DFT results

[PBEsol] Bi2InSbTe6, Pb_{Bi} center (site 1 of 2) in a sheet, 1 of 4 replaced (remark: doubtful: the moment doesn't fit the electron count, so bands are partly filled on this k-mesh): computed widest gap near the Fermi level = 0.289 eV, computed gap between filled and empty levels = 0.000 eV
[PBE+D3] ordered AlP0.4As0.6 (space group No. 44), P_{As}^0 center (site 1 of 2), 30 atoms/cell: computed widest gap near the Fermi level = 1.401 eV, computed gap between filled and empty levels = 1.401 eV
[PBEsol0] As3Ga6P2Sb (space group No. 156), P_{Ga}^0 center (site 5 of 6), 36 atoms/cell: computed widest gap near the Fermi level = 0.985 eV, computed gap between filled and empty levels = 0.985 eV
[PBE] Mg2ZnO3 (space group P-3m1), Bi substituting for Zn, 1 in 4: computed widest gap near the Fermi level = 2.076 eV, computed gap between filled and empty levels = 0.000 eV
[PBEsol] pre-perovskite lead titanium oxide, Ge_{Pb} center, 1 of 8 replaced: computed widest gap near the Fermi level = 1.895 eV, computed gap between filled and empty levels = 1.895 eV
[r2SCAN+rVV10] trilithium arsenate (space group No. 31), Cl_{O} center (site 3 of 3), 1 of 16 replaced: computed widest gap near the Fermi level = 2.669 eV, computed gap between filled and empty levels = 1.016 eV
[r2SCANh] cubic spinel germanium(IV) nitride: computed widest gap near the Fermi level = 3.360 eV, computed gap between filled and empty levels = 3.360 eV
[PBE0] lithium orthothioborate (space group No. 62), V_{Li}^0 center (site 2 of 2), 28 atoms/cell: computed widest gap near the Fermi level = 3.308 eV, net spin moment of the cell = 1 μB, largest spin moment on one atom = 0.237 μB
[HSEsol] Al7As5P2 (space group No. 160), V_{P}^0 center (site 1 of 2), 56 atoms/cell (remark: doubtful): computed widest gap near the Fermi level = 0.616 eV, net spin moment of the cell = 0.500 μB, largest spin moment on one atom = 0.036 μB
[r2SCAN0+D4] As2In4NP (space group No. 1) (remark: doubtful: the step to a band edge, which was taken from another method's bands, may not hold here): computed widest gap near the Fermi level = 0.589 eV, computed gap between filled and empty levels = 0.589 eV
[HSE06] ordered Ga1.5Al0.5O3 (space group No. 146): computed widest gap near the Fermi level = 5.276 eV, computed gap between filled and empty levels = 5.276 eV; vs measured: Ga1.5Al0.5O3 (alloy, monoclinic beta, C2/m): band gap 5.15 eV (film, XPS energy loss onset)
[r2SCAN] ZnAl2Se4 (space group I-4), neutral Zn vacancy, 35-atom cell: computed widest gap near the Fermi level = 2.513 eV, computed gap between filled and empty levels = 0.000 eV; vs measured: undoped ZnAl2Se4 (I-4): band gap 3.5 eV (single crystal, 298 K)
[HSE06@PBE] ordered In0.5Ga0.5S (space group No. 31), In_{Ga}^0 center, 32 atoms/cell: computed widest gap near the Fermi level = 2.099 eV, computed gap between filled and empty levels = 2.099 eV
[r2SCAN+D3(BJ)-ATM] ordered W0.5Mo0.5SSe (space group No. 8): computed widest gap near the Fermi level = 0.990 eV, computed gap between filled and empty levels = 0.990 eV; vs measured: W0.5Mo0.5SSe (alloy, P63/mmc): optical gap 1.74 eV (nanostructure, UV-Vis absorbance)
[PBEsol] Gd2O3 (space group Ia-3), N substituting for O, 1 in 24 (remark: doubtful): computed widest gap near the Fermi level = 2.107 eV, computed gap between filled and empty levels = 0.155 eV; vs measured: undoped Gd2O3 (Ia-3): band gap 5.3 eV (approximate)
[PBE0@PBE] ordered Sn0.25Si0.75O2 (space group No. 65), O_{i}^0 center, 24 atoms/cell: computed widest gap near the Fermi level = 6.398 eV, computed gap between filled and empty levels = 6.398 eV
[HSE06@PBE] ZrPtSi (space group F-43m): computed widest gap near the Fermi level = 1.619 eV, computed gap between filled and empty levels = 1.619 eV
[r2SCAN] cubic RbCdF₃ (space group Pm-3m), potassium incorporated on the rubidium sublattice, 1-in-8 replacement: computed widest gap near the Fermi level = 3.888 eV, computed gap between filled and empty levels = 3.888 eV
[PBEsol] B4GaP5 (space group No. 8), Si_{B} center (site 2 of 4), 1 of 12 replaced: computed widest gap near the Fermi level = 0.529 eV, computed gap between filled and empty levels = 0.000 eV
[HSE06@PBE] zirconium(IV) chloride (space group No. 13): computed widest gap near the Fermi level = 5.179 eV, computed gap between filled and empty levels = 5.179 eV
[r2SCAN] In2GaAlO6 (space group R3), Hg substituting for Ga, 1 in 4: computed widest gap near the Fermi level = 1.819 eV, computed gap between filled and empty levels = 0.000 eV
[PBE] manganese aluminum oxide spinel, V_{Mn}^0 center, 56 atoms/cell (remark: doubtful: the moment doesn't fit the electron count, so bands are partly filled on this k-mesh): computed widest gap near the Fermi level = 2.374 eV, computed gap between filled and empty levels = 0.000 eV
[PW91] HfMgO8Ta2 (space group No. 5), Mg_{Ta}^0 center (site 1 of 2), 24 atoms/cell: computed widest gap near the Fermi level = 3.663 eV, computed gap between filled and empty levels = 0.000 eV
[PBEsol] aluminium antimonide (space group No. 156): computed widest gap near the Fermi level = 0.942 eV, computed gap between filled and empty levels = 0.942 eV; vs measured: AlSb (F-43m): band gap 1.6 eV
[r2SCAN] B2NP (space group No. 156), V_{B}^0 center (3-fold site), 36 atoms/cell: computed widest gap near the Fermi level = 0.297 eV, computed gap between filled and empty levels = 0.000 eV
[rev-vdW-DF2] alpha-SnS (space group Pnma), Ga substituting for Sn, 25% Ga (remark: doubtful): computed widest gap near the Fermi level = 0.242 eV; vs measured: undoped SnS (Pnma): band gap 1.06 eV (single crystal, XPS and inverse photoemission)
[r2SCAN] ordered Ge0.5Si0.5O2 (space group No. 14), Sb_{Si} center, with 25% antimony: computed widest gap near the Fermi level = 2.335 eV, computed gap between filled and empty levels = 0.000 eV
[r2SCAN] MgO3Zn2 (space group No. 156), Cu_{Mg} center (site 1 of 2), 1 of 6 replaced: computed widest gap near the Fermi level = 0.599 eV, computed gap between filled and empty levels = 0.530 eV; vs measured: MgO3Zn2 (alloy, P63mc): band gap 3.99 eV (film, optical transmission)
[HSE06@PBE] ordered Ga0.875Al0.125As (space group No. 6), N_{As} center (site 1 of 6), 1 of 16 replaced: computed widest gap near the Fermi level = 0.809 eV, computed gap between filled and empty levels = 0.809 eV
[PBEsol] InGaO3 (space group R32), Zn substituting for In, 12.5% Zn: computed widest gap near the Fermi level = 1.606 eV, computed gap between filled and empty levels = 0.000 eV; vs measured: undoped InGaO3 (β-Ga2O3 type, C2/m): band gap 3.3 eV (approximate)
[LDA] ordered In0.125Ga0.75Al0.125N (space group No. 6): computed widest gap near the Fermi level = 1.494 eV, computed gap between filled and empty levels = 1.494 eV
[LDA] rock-salt AgCl (space group Fm-3m), Mg substituting for Ag, 12.5% Mg: computed widest gap near the Fermi level = 0.553 eV, computed gap between filled and empty levels = 0.000 eV; vs measured: undoped AgCl (Fm-3m): band gap 3.2 eV (indirect)